ordered Zr0.5Ti0.5Se2 in I-4m2 by PET-MAD-S 1.6 (machine-learned potential) => V/N 24 Å3/atom; vs experiment: Zr0.5Ti0.5Se2 (P2/m): volume = 23.13 Å³/atom (diffraction)
ZnO in F-43m by rigid-ion Morse (force field) => V/N 12 Å3/atom; vs experiment: ZnO (P63mc): volume = 11.90 Å³/atom (298 K, diffraction)
Co2RuO4 in Imma, +2% uniaxial strain along [010] by PBE => V/N 10 Å3/atom
TiSi2N4 in Pm, under 10 GPa pressure by PBEsol => V/N 11 Å3/atom
PbSiSb2 in R3m by SCAN => V/N 33 Å3/atom
RhAl2 in P4/mmm by PW91 => V/N 17 Å3/atom
Mo (molybdenum) in Im-3m by LAK => V/N 16 Å3/atom; vs experiment: volume = 15.58 Å³/atom (diffraction)
PdNi3Ge2Si2 in Pm, -1% biaxial strain in the (001) plane by PBEsol => V/N 13 Å3/atom
SnSi5C6 in P3m1, under 1.5 GPa pressure by GFN1-xTB (tight binding) => V/N 12 Å3/atom
tetragonal SrTiO3 in I4/mcm by PET-OMat-S (machine-learned potential) => V/N 12 Å3/atom; vs experiment: volume = 11.84 Å³/atom (diffraction)
HfPtSe2Te2 in Pm, -3% biaxial strain in the (100) plane by PBE+D3(BJ) => V/N 24 Å3/atom
GdPd6As4 in P-6m2 by PBE+U => V/N 17 Å3/atom